Simulation summary

Task: estimate the DFT-r2SCAN result for AgIn3Sb2Te2 in P-4m2 (+3% biaxial strain in the (001) plane, other dimensions held).
Answer: energy relative to the unstrained cell 16.39 meV/atom and mean in-plane stress, positive in tension 2.382 GPa

Q: What does DFT (LDA) give for Cu2GaLaTi in I-4m2 (lattice parameters set to LaTiIr2Ga values)?
A: The density of states within about 0.2 eV of the Fermi level is 0.907 states/eV per atom.

Task: estimate the DFT-HSE06 result for GaPtZn2 in P4/mmm.
Answer: energy of formation -0.41 eV per atom

Task: estimate the PBEsol+DMFT result for S2Se4V2Zr in C2/m.
Answer: computed band gap 0.00 eV

Task: estimate the HSEsol+SOC result for As2La2O2PdZn in P-4m2 (ε = +1.6% along [100], all other strain components zero).
Answer: computed band gap 0.00 eV

Task: estimate the DFT-PBEsol result for brookite TiO2 in Pbca (+1.6% uniaxial strain along [001]).
Answer: lowest optical phonon at the zone centre (negative if imaginary) 115.8 cm⁻¹, mean electronic relative permittivity 7.031 and long-wavelength refractive index (mean over directions) 2.652
Experimentally, unstrained TiO2 (P42/mnm) has an electronic permittivity of 6.34 (average over crystal directions). Experimentally, unstrained TiO2 (brookite, Pbca) has a refractive index of 2.58.

Task: estimate the DFT-HSE06 result for CrB-type GeY (+1.6% biaxial strain in (001), no Poisson relaxation).
Answer: computed band gap 0.00 eV
In the lab, unstrained GeY (Cmcm) shows a band gap of 0 eV (metallic, no gap).

Q: What does DFT-HSE06 give for NaTlFe2Se4 in C2?
A: The net moment is 0.00 μB per atom.

Task: estimate the SCAN+rVV10 result for LiBeZrAu in F-43m.
Answer: energy of formation -0.48 eV per atom

Q: What does DFT-r2SCAN give for ZrRuAg2 in P4/mmm?
A: The resistivity from phonons at 300 K (in the basal plane) is 16.96 μΩ cm, the resistivity from phonons at 300 K (along c) is 12.91 μΩ cm, the electron-phonon coupling constant λ is 0.085 and the electrons' mean free path at 300 K is 34.25 nm.

Q: What does DFT (LDA) give for Br2Sr2Te in R-3m?
A: The static permittivity is 7.4.

Q: What does vdW-DF2 give for Br6Cs2Ru in Fm-3m?
A: The largest spin moment on one atom is 1.435 μB.

Task: estimate the r2SCAN+SOC result for AgAu2ScSi2 in Amm2.
Answer: density of states within about 0.4 eV of the Fermi level 0.284 states/eV per atom

Q: What does PET-OMAD-S (machine-learned potential) give for AsFe2PSr in I4mm (remark: without LO-TO splitting)?
A: The top optical phonon is 414 cm⁻¹.

Q: What does DFT-HSE06 give for InLiRh2 in Fm-3m?
A: The density of states within about 0.2 eV of the Fermi level is 0.448 states/eV per atom and the mean Fermi velocity is 8.000 10⁵ m/s.

Q: What does r2SCAN+rVV10 give for Hf2S3Se3Ti in R3?
A: The volume is 22.8 Å³ per atom.